Computed values

crystal; symmetry; system; theory; remark; result; measured
NbNi2Ag3Al2; P3m1; -; MS-B86bl; -; N(E) within ~0.2 eV of EF 0.506 states/eV per atom; -
monoclinic BaAg2SnSe4; #3; -; r2SCAN; -; mean atomic volume 27 Å^3/atom; BaAg2SnSe4 (I222): volume = 27.81 Å³/atom (298 K, diffraction)
Nb3Ru6AlAg2; Immm; -; MACE-MPA-0 (machine-learned potential); -; bulk modulus 220 GPa; -
orthorhombic CClN; #59; -; rev-vdW-DF2; doubtful; hole effective mass (harmonic mean over directions) 4.288 m₀; -
rhombohedral Lu2GeSe; #166; same cell size and shape as Lu2SiSe; PBEsol; -; "N(E) within ~0.2 eV of EF 0.231 states/eV per atom; Fermi velocity averaged over the Fermi surface 5.352 10⁵ m/s; VRH shear modulus G 47.87 GPa; VRH Young's modulus 119.5 GPa; elastic modulus C11 133.0 GPa; elastic modulus C12 46.35 GPa"; -
orthorhombic YRuIr; #74; -1.2% (001) biaxial strain; PET-MAD-S 1.6 (machine-learned potential); -; mean atomic volume 18 Å^3/atom; -
hexagonal HfCr6P4; #187; -; vdW-DF3-opt1; -; mean atomic volume 12 Å^3/atom; -
trigonal ScGaAl2O6; #164; -1.5% uniaxial strain parallel to [0001]; PBEsol; -; calculated energy band gap 3.4 eV; -
orthorhombic C3H20N4O10; #42; pressure: 4 GPa; vdW-DF3-opt2; doubtful; hole effective mass (harmonic mean over directions) 4.886 m₀; -
rhombohedral CaLa2ZrO6; #148; -; AM05; doubtful: it includes the strain energy of another functional's geometry; formation energy per atom -3.3 eV per atom; -
rhombohedral Hf5C4N; #166; -; r2SCAN; -; "N(E) within ~0.2 eV of EF 0.137 states/eV per atom; VRH shear modulus G 200.5 GPa; VRH Young's modulus 474.7 GPa; elastic modulus C11 520.7 GPa; elastic modulus C12 114.8 GPa; elastic modulus C13 118.6 GPa"; -
ScMnCl5; C2/c; spins up-down-up-down; LDA+U; doubtful: it relaxed to a cell whose proportions differ from the given one's by over 8%; "largest on-site spin moment 4.513 Bohr magnetons; ΔE vs. the calculation with initially parallel spins -2.089 meV per Mn atom"; -